First-principles data

Task: estimate the PBE result for zirconium oxysulfide [P-4m2] (remark: doubtful: it relaxed to a cell whose proportions differ from the given one's by over 8%).
Answer: average electron effective mass 1.32 m_0

Q: What does PBEsol give for HgMnF$_{4}$ [P-43m]?
A: The mass per unit volume is 4.986 g/cc, the average nearest-neighbor distance ⟨d$_{NN}$⟩ is 1.985 angstrom, the cell length a is 4.797 angstrom and the average distance from the Hg site to its 4 nearest neighbors is 2.215 angstrom.

Q: What does non-SCC DFTB (tight binding) give for silica [C2]?
A: The cell volume per atom is 16.2 Å³/atom.
In the lab, SiO2 (P3221) shows a volume of 12.56 Å³/atom (298 K, diffraction).

Task: estimate the PBEsol result for MgZnO$_{2}$ [I4$_{1}$/amd] (ε_[100] = +0.5%, uniaxial) (remark: without LO-TO splitting).
Answer: ω$_{max}$(Γ) 495 cm⁻¹